DFT results

monoclinic HfO$_{2}$ (space group P2$_{1}$/c, no. 14), +2.4% axial strain along [010] at fixed cross-section / PBEsol / calculated band gap: 3.87 eV [experiment: unstrained HfO2 (monoclinic, P21/c): band gap 5.8 eV]
Ta2O5 (space group Pmmn) / HSE06@PBE / calculated band gap: 4.09 eV [experiment: Ta2O5 (phase not stated): band gap 4.2 eV (300 K)]
2H-SiC (space group P6$_{3}$mc, no. 186), biaxial ε$_{∥}$ = -1.2%, (10$\bar{1}$0) plane / AM05 / calculated band gap: 2.10 eV [experiment: unstrained SiC (2H, P63mc): band gap 3.33 eV (indirect)]
chalcopyrite CuGaSe$_{2}$ / r2SCAN / calculated band gap: 0.72 eV [experiment: band gap 1.67 eV (chalcopyrite, direct)]
cubic Al$_{4}$SbP$_{3}$ (space group P$\bar{4}$3m, no. 215) / GW (G₀W₀@PBE) / calculated band gap: 1.16 eV
CdZnW2O8 (space group P2) / r2SCAN / calculated band gap: 3.20 eV
monoclinic InGaNAs (space group Pm, no. 6) / r²SCAN+D3(BJ) / calculated band gap: 0.00 eV
CdI2-type HfSe$_{2}$, shear strain of +1.5% between the [11$\bar{2}$0] and [0001] directions / GW (G₀W₀@PBE) / calculated band gap: 0.91 eV [experiment: unstrained HfSe2 (CdI2-type layered hexagonal, P-3m1): band gap 1.22 eV (single crystal, 300 K, optical absorption)]
α-quartz SiO$_{2}$ (space group P3$_{2}$21, no. 154) / LDA / calculated band gap: 5.77 eV [experiment: band gap 9.0 eV (quartz, approximate)]
orthorhombic Hf$_{3}$TiO$_{8}$ (space group Pmm2, no. 25) / GW (G₀W₀@PBE) / calculated band gap: 4.49 eV
InScO3 (space group P63/mmc) / GLLB-SC / calculated band gap: 4.69 eV
hexagonal Lu$_{2}$GaScO$_{6}$ (space group P$\bar{6}$m2, no. 187) / MS2 / calculated band gap: 3.30 eV
trigonal ScAlN$_{2}$ (space group P3m1, no. 156) / HSEsol / calculated band gap: 4.50 eV
hexagonal TiMoSe$_{2}$Te$_{2}$ (space group P$\bar{6}$m2, no. 187), biaxial ε$_{∥}$ = -0.8%, (0001) plane / LDA / calculated band gap: 0.00 eV
cubic Cu$_{3}$AgBr$_{4}$ (space group P$\bar{4}$3m, no. 215), biaxial ε$_{∥}$ = +2%, (001) plane / HSE06 / calculated band gap: 2.02 eV
trigonal Mg$_{5}$ZnO$_{6}$ (space group P31m, no. 157), ε$_{biax}$ = +3% in the (10$\bar{1}$0) plane, all other strains zero / HSE06@PBE / calculated band gap: 4.45 eV